Within r2SCAN+rVV10, Ba3InAs3 (space group Pnma) is found to have an average volume per atom of 33.3 Å3/atom. As measured, it has a volume of 32.86 Å³/atom (diffraction).
MgTi2O4 (space group I41/a) was studied in r2SCAN+U, where its average volume per atom equals 11.2 Å3/atom.
Within r2SCAN+U+rVV10, triclinic NiV2O6 is found to have an average volume per atom of 10.7 Å3/atom. Experimentally, it has a volume of 10.88 Å³/atom (diffraction).
Within r²SCAN, rock salt BaS is found to have an average volume per atom of 33.5 Å3/atom. When it is measured, the volume is 32.58 Å³/atom (diffraction).
Tl2Sn2S5 (space group C2/c) was studied in r2SCAN+rVV10, where its average volume per atom equals 26.0 Å3/atom. Experimentally, Tl2Sn2S5 (C2/c) has a volume of 25.97 Å³/atom (diffraction).
Pr2Fe3CoGe4 (space group P-4m2, No. 115) was studied in r²SCAN, where its average volume per atom equals 17.7 Å3/atom.
Within r²SCAN, ScV3O9 (space group C2/c, No. 15) is found to have an average volume per atom of 16.4 Å3/atom.
AlSI (space group P2_1/c, No. 14) was studied in r²SCAN, where its average volume per atom equals 31.4 Å3/atom.